* MoK$_{2}$Cl$_{6}$ in I4/mmm: r2SCAN+rVV10 average volume per atom 25.8 Å^3/atom [experiment: MoK2Cl6 (Fm-3m): volume 26.55 Å³/atom (diffraction)]
* Gd$_{2}$CaNa$_{2}$O$_{5}$ in Cmcm: GGA-PBE average volume per atom 14.4 Å^3/atom